Compound  Space group  System  Theory  Result  measured
NaI  Fm-3m  -  PET-OMAD-S (machine-learned potential)  shear modulus (Hill average) 8.70 GPa; Young's modulus (Hill average) 21.97 GPa; elastic constant C11 33.77 GPa; elastic constant C12 6.21 GPa; elastic constant C44 6.34 GPa; highest zone-centre vibration of the computed cell 120.2 cm⁻¹  shear modulus = 8.59 GPa, Young's modulus = 22 GPa, C11 = 30.3 GPa (NaCl type, single crystal, 298 K), C12 = 8.8 GPa (295 K), C44 = 7.42 GPa (NaCl type, single crystal, 298 K, adiabatic)
ScYN2  #160  -  GGA-PBEsol  shear modulus (Hill average) 33.31 GPa; Young's modulus (Hill average) 92.10 GPa; elastic constant C11 191.4 GPa; elastic constant C12 103.2 GPa; elastic constant C13 92.44 GPa  -
WGeSi  #107  -  SevenNet-l3i5 (machine-learned potential)  shear modulus (Hill average) 94.17 GPa; Young's modulus (Hill average) 246.6 GPa; elastic constant C11 300.8 GPa; elastic constant C12 235.0 GPa; elastic constant C13 94.47 GPa; elastic constant C33 494.8 GPa  -
Hf4C3N  #221  -  PET-OMAD-S (machine-learned potential)  shear modulus (Hill average) 172.1 GPa; Young's modulus (Hill average) 416.8 GPa; highest zone-centre vibration of the computed cell 577.5 cm⁻¹; energy of mixing from HfC and HfN in the Fm-3m structure -65.21 meV/atom; Poisson's ratio (Hill average) 0.211; longitudinal speed of sound in a polycrystal 5.966 km/s  -
HfTaVC2  #160  -  PET-OMAD-S (machine-learned potential)  shear modulus (Hill average) 130.6 GPa; Young's modulus (Hill average) 323.5 GPa; elastic constant C11 396.9 GPa; elastic constant C12 99.43 GPa; elastic constant C13 117.3 GPa; elastic constant C33 395.7 GPa  -
PdAuSn  #139  -  PET-OMAD-S (machine-learned potential)  shear modulus (Hill average) 30.06 GPa; Young's modulus (Hill average) 83.14 GPa; elastic constant C11 139.6 GPa; elastic constant C12 99.53 GPa; elastic constant C13 97.55 GPa; elastic constant C33 219.7 GPa  -
Ga2AlP2As  #156  -  MACE-MPA-0 (machine-learned potential)  shear modulus (Hill average) 40.21 GPa; Young's modulus (Hill average) 103.7 GPa; elastic constant C11 143.4 GPa; elastic constant C12 57.44 GPa; elastic constant C13 45.66 GPa; elastic constant C33 154.5 GPa  -
alpha-GeTe  R3m  -  PET-OMAD-S (machine-learned potential)  shear modulus (Hill average) 27.52 GPa; Young's modulus (Hill average) 67.18 GPa; elastic constant C11 88.26 GPa; elastic constant C12 20.10 GPa; elastic constant C13 27.52 GPa; elastic constant C33 46.53 GPa  shear modulus = 23.4 GPa (ultrasonic pulse-echo time of flight), Young's modulus = 50.9 GPa (resonant ultrasound spectroscopy at room temperature)
HgPb3F8  #221  -  PET-OMAD-S (machine-learned potential)  shear modulus (Hill average) 16.95 GPa; Young's modulus (Hill average) 47.51 GPa; highest zone-centre vibration of the computed cell 319.3 cm⁻¹; energy of mixing from PbF2 and HgF2 in the Fm-3m structure 0.512 meV/atom; Poisson's ratio (Hill average) 0.401; longitudinal speed of sound in a polycrystal 3.523 km/s  -
Na5LiS3  Imm2  -  GGA-PBEsol  shear modulus (Hill average) 14.75 GPa; Young's modulus (Hill average) 38.11 GPa; highest zone-centre vibration of the computed cell 294.4 cm⁻¹; energy of mixing from Li2S and Na2S in the Fm-3m structure 28.70 meV/atom; Poisson's ratio (Hill average) 0.292; longitudinal speed of sound in a polycrystal 5.208 km/s  -
M'-YTaO4  P2/c  -  GGA-PBEsol  shear modulus (Hill average) 74.38 GPa; Young's modulus (Hill average) 192.6 GPa; Poisson's ratio (Hill average) 0.295; longitudinal speed of sound in a polycrystal 5.788 km/s; transverse speed of sound in a polycrystal 3.122 km/s; elastic Debye temperature 451.8 K  YTaO4 (P2/c): Young's modulus = 182 GPa (film, nanoindentation)
hexagonal LiIO3  -  -  PET-OMAD-S (machine-learned potential)  shear modulus (Hill average) 30.26 GPa; Young's modulus (Hill average) 72.01 GPa; elastic constant C11 91.44 GPa; elastic constant C12 38.14 GPa; elastic constant C13 11.77 GPa; elastic constant C33 59.20 GPa  shear modulus = 22.4 GPa, Young's modulus = 55 GPa, C11 = 82.9 GPa (at room temperature, by ultrasonic pulse-echo overlap, on a single crystal), C12 = 31.9 GPa (α, single crystal), C13 = 20.8 GPa (α, single crystal, constant electric field), C33 = 57 GPa (α, hexagonal, single crystal, 293 K, ultrasonic)
chalcopyrite CuAlS2  #122  constrained to the CuGaS2 lattice  GGA-PBEsol  shear modulus (Hill average) 36.17 GPa; Young's modulus (Hill average) 95.29 GPa; elastic constant C11 116.8 GPa; elastic constant C12 70.37 GPa; elastic constant C13 72.69 GPa  -
Lu3InP  Pm-3m  -  PET-OMAD-S (machine-learned potential)  shear modulus (Hill average) 37.14 GPa; Young's modulus (Hill average) 94.77 GPa; elastic constant C11 182.4 GPa; elastic constant C12 14.48 GPa; elastic constant C44 19.97 GPa; Poisson's ratio (Hill average) 0.276  -
Al2SbAs  P-4m2  -  PET-OMAD-S (machine-learned potential)  shear modulus (Hill average) 32.49 GPa; Young's modulus (Hill average) 82.04 GPa; highest zone-centre vibration of the computed cell 362.9 cm⁻¹; energy of mixing from AlAs and AlSb in the F-43m structure 25.83 meV/atom; Poisson's ratio (Hill average) 0.263; longitudinal speed of sound in a polycrystal 5.012 km/s  -
BeTiSi  #194  -  PET-OMAD-S (machine-learned potential)  shear modulus (Hill average) 80.60 GPa; Young's modulus (Hill average) 199.4 GPa; elastic constant C11 303.4 GPa; elastic constant C12 44.09 GPa; elastic constant C13 111.4 GPa; elastic constant C33 113.3 GPa  -
rock-salt CaSe  Fm-3m  -  LDA  shear modulus (Hill average) 37.87 GPa; Young's modulus (Hill average) 93.16 GPa; elastic constant C11 133.5 GPa; elastic constant C12 19.57 GPa; elastic constant C44 28.65 GPa; highest zone-centre vibration of the computed cell 210.4 cm⁻¹  -
GaAlP2  #115  -  GFN1-xTB (tight binding)  shear modulus (Hill average) 36.36 GPa; Young's modulus (Hill average) 92.94 GPa; elastic constant C11 124.5 GPa; elastic constant C12 32.96 GPa; elastic constant C13 52.23 GPa; elastic constant C33 104.0 GPa  -
ZrRu3  Pm-3m  -  PET-OMat-S (machine-learned potential)  shear modulus (Hill average) 79.75 GPa; Young's modulus (Hill average) 212.4 GPa; elastic constant C11 288.9 GPa; elastic constant C12 171.5 GPa; elastic constant C44 97.89 GPa; Poisson's ratio (Hill average) 0.332  -
GeSiC2  #160  (11-20) in-plane biaxial strain of -1.2%  GGA-PBEsol  shear modulus (Hill average) 152.2 GPa; Young's modulus (Hill average) 363.9 GPa; energy relative to the unstrained cell 5.188 meV/atom; mean in-plane stress, positive in tension -5.915 GPa; Poisson's ratio (Hill average) 0.195  -
NiAs-type PtSn  #194  6 GPa  PET-OMAD-S (machine-learned potential)  shear modulus (Hill average) 49.01 GPa; Young's modulus (Hill average) 134.0 GPa; elastic constant C11 206.3 GPa; elastic constant C12 157.7 GPa; elastic constant C13 118.6 GPa; elastic constant C33 327.1 GPa  -
TaSiC2  R3m  -  PET-OMat-S (machine-learned potential)  shear modulus (Hill average) 88.45 GPa; Young's modulus (Hill average) 230.2 GPa; elastic constant C11 353.5 GPa; elastic constant C12 111.8 GPa; elastic constant C13 101.2 GPa; elastic constant C33 400.9 GPa  -
LiNi2Ge  #225  constrained to the LiNi2Sn lattice  PET-OMat-S (machine-learned potential)  shear modulus (Hill average) 18.95 GPa; Young's modulus (Hill average) 50.89 GPa; elastic constant C11 58.81 GPa; elastic constant C12 51.44 GPa; elastic constant C44 46.99 GPa; Poisson's ratio (Hill average) 0.343  -
HgZnTe2  P3m1  -  GGA-PBEsol  shear modulus (Hill average) 17.12 GPa; Young's modulus (Hill average) 45.52 GPa; elastic constant C11 66.52 GPa; elastic constant C12 34.72 GPa; elastic constant C13 28.30 GPa; elastic constant C33 85.50 GPa  -
antifluorite Be2C  -  uniaxially strained by +0.8% along [111]  GGA-PBEsol  shear modulus (Hill average) 234.9 GPa; Young's modulus (Hill average) 508.3 GPa; energy relative to the unstrained cell 0.440 meV/atom; uniaxial stress, positive in tension 3.666 GPa; Poisson's ratio (Hill average) 0.082  unstrained Be2C (Fm-3m): Poisson's ratio = 0.1 (ceramic, 298 K, hot pressed, 92% dense, 90-96% pure); unstrained Be2C (cubic, Fm-3m): Young's modulus = 343 GPa (293 K)
LaLiSi  #194  -  GGA-PBEsol  shear modulus (Hill average) 42.61 GPa; Young's modulus (Hill average) 102.8 GPa; elastic constant C11 122.2 GPa; elastic constant C12 27.79 GPa; elastic constant C13 36.78 GPa; elastic constant C33 84.00 GPa  -
rock-salt AgBr  Fm-3m  -  GGA-PBE  shear modulus (Hill average) 8.60 GPa; Young's modulus (Hill average) 24.04 GPa; elastic constant C11 53.02 GPa; elastic constant C12 31.96 GPa; elastic constant C44 7.51 GPa; highest zone-centre vibration of the computed cell 116.1 cm⁻¹  shear modulus = 9 GPa (rocksalt), Young's modulus = 25.3 GPa, C11 = 56.3 GPa (rock-salt, single crystal, 300 K), C12 = 32.8 GPa (cubic, single crystal, 298 K), C44 = 7.2 GPa (bromyrite, single crystal, 299 K)
K3NaF4  #221  -  GGA-PBEsol  shear modulus (Hill average) 19.96 GPa; Young's modulus (Hill average) 50.60 GPa; highest zone-centre vibration of the computed cell 241.8 cm⁻¹; Poisson's ratio (Hill average) 0.268; longitudinal speed of sound in a polycrystal 4.934 km/s; transverse speed of sound in a polycrystal 2.778 km/s  -
MgGeN2  R-3m  -  PET-OMAD-S (machine-learned potential)  shear modulus (Hill average) 152.6 GPa; Young's modulus (Hill average) 362.2 GPa; elastic constant C11 459.5 GPa; elastic constant C12 116.9 GPa; elastic constant C13 35.58 GPa; elastic constant C33 446.8 GPa  -
Sr3PbTe4  #221  -  PET-OMAD-S (machine-learned potential)  shear modulus (Hill average) 19.93 GPa; Young's modulus (Hill average) 50.19 GPa; highest zone-centre vibration of the computed cell 131.3 cm⁻¹; Poisson's ratio (Hill average) 0.259; longitudinal speed of sound in a polycrystal 3.267 km/s; transverse speed of sound in a polycrystal 1.862 km/s  -
Na2Te  #225  uniaxially strained by -2% along [001]  GGA-PBEsol  shear modulus (Hill average) 11.39 GPa; Young's modulus (Hill average) 28.92 GPa; energy relative to the unstrained cell 1.068 meV/atom; uniaxial stress, positive in tension -0.534 GPa; Poisson's ratio (Hill average) 0.269  -
Zn4TeS3  #215  -  PET-OMAD-S (machine-learned potential)  shear modulus (Hill average) 29.06 GPa; Young's modulus (Hill average) 76.14 GPa; highest zone-centre vibration of the computed cell 293.3 cm⁻¹; energy of mixing from ZnTe and ZnS in the F-43m structure 49.43 meV/atom; Poisson's ratio (Hill average) 0.310; longitudinal speed of sound in a polycrystal 4.720 km/s  -